Simulation summary

B-Ta2O5 (space group C2/c) (+2% biaxial strain in the (100) plane, other dimensions held) was studied in HSE06, where its theoretical direct gap E_g,dir equals 4.699 eV, its E_strain equals 9.325 meV atom⁻¹ and its mean in-plane normal stress in the tension-positive convention equals 6.431 GPa. When unstrained Ta2O5 (Amm2) is measured, the band gap is 4.0 eV (powder, diffuse reflectance).
Mo2TaB2 (space group P4/mbm) was studied in WC, where its DOS near E_F (about ±0.2 eV) equals 0.491 states/eV per atom.